DFT results

At the rMS-RPBEl level, Y2SeO6 in I-42m shows a volume of 13.9 A^3/atom. At the DFT-PBEsol level, Na2SnBrI3 in I4mm shows a theoretical smallest direct gap of 0.794 eV. According to DFT-PBEsol, CdGeTe2 in P4/mmm has a density of states within about 0.2 eV of the Fermi energy of 0.315 states/eV per atom and an avg. Fermi velocity vF of 4.229 10⁵ m/s. According to DFT-HSE06, TiAg in R-3m has a formation energy from the elements of 0.27 eV atom⁻¹. In experiments on TiAg (P4/nmm), the formation enthalpy is -3.199 kJ/mol, or -0.01658 eV/atom (powder, direct synthesis calorimetry). According to DFT-PBEsol, Ti2Pt2InSb in I-42d (+1.2% biaxial strain in the (001) plane) has a volume of 19.7 A^3/atom. At the MACE-MPA-0 (machine-learned potential) level, CaY2GaO in P4/mmm shows a stiffness matrix element C44 of 51.38 GPa, a νH of 0.235, a polycrystalline longitudinal sound velocity of 5.355 km/s, a transverse elastic wave velocity in the polycrystal of 3.151 km/s and a θD from the mean sound velocity of 375.9 K. According to PET-MAD-S 1.6 (machine-learned potential), CsCu2P in I41/amd (at p = 0.5 GPa) has a volume of 29.3 A^3/atom. According to DFT-r2SCAN, V3Se in I-42m (+4.5% uniaxial strain along [001]) has a density of states within about 0.4 eV of the Fermi energy of 0.846 states/eV per atom, an E_strain of 15.60 meV per atom and a tension-positive uniaxial stress of 7.897 GPa. According to DFT-HSE06, Ga3NBi2 in P4/mmm has a lowest zone-center optical phonon frequency (negative if imaginary) of -317.9 cm⁻¹. According to DFT-HSE06, ordered ZrTe0.75Se1.25 in Pm has a theoretical bandgap of 0.60 eV. At the HSE06+D3 level, SrCl2 in P63/mmc shows a theoretical bandgap of 5.04 eV. Experiment gives SrCl2 (Fm-3m) a band gap of 7.5 eV (Cl K and L2). According to DFT-HSE06, Hf2NbMo3 in R-3m has a volume of 18.2 A^3/atom.